Calculated properties

Crystal, Space group, System, Functional, Average volume per atom [Å^3/atom], expt.
ordered Ga0.125Al0.875P, Pm, -1% uniaxial strain along [010], GFN1-xTB (tight binding), 21, -
Cs2Pb2ClBr5, Fmm2, -2.4% biaxial strain in the (010) plane, SevenNet-l3i5 (machine-learned potential), 40, -
Ge4Si5C5, Cm, -, r2SCAN meta-GGA, 14, -
HgO3Si, C2/m, at 4 GPa, MACE-MPA-0 (machine-learned potential), 12, -
BaO3Te, P21/m, -, DFT (PBEsol), 18, volume = 18.76 Å³/atom (diffraction)
O3ScY, R32, -, AM05, 13, -
Mg7V, I4/mmm, -, DFT (PBE), 21, -
FHfN, P-1, -1% biaxial strain in the (001) plane, DFT (PBE), 14, -
AlB3N3As, P3m1, at 2 GPa, r2SCAN+D3(BJ), 11, -
TiWO5, I4mm, at 20 GPa, DFT (PBEsol), 14, -
PdAu3, I4/mmm, +1.5% uniaxial strain along [001], EAM (force field), 16, -
BCMnTb, Pnma, -, DFT (PBE), 12, -
HfTi2, C2/m, -1.2% uniaxial strain along [001], DFT (PBE), 19, -
BiGaAl2Sb4, P-4m2, -, RPBE, 34, -
zinc-blende AsGa, -, -1.5% biaxial strain in the (110) plane, PBEsol+D3(BJ), 22, unstrained AsGa (F-43m): volume = 22.59 Å³/atom (diffraction)
tetragonal BaO2, I4/mmm, -2% biaxial strain in the (110) plane, MACE-MPA-0 (machine-learned potential), 17, unstrained BaO2 (I4/mmm): volume = 16.33 Å³/atom (diffraction)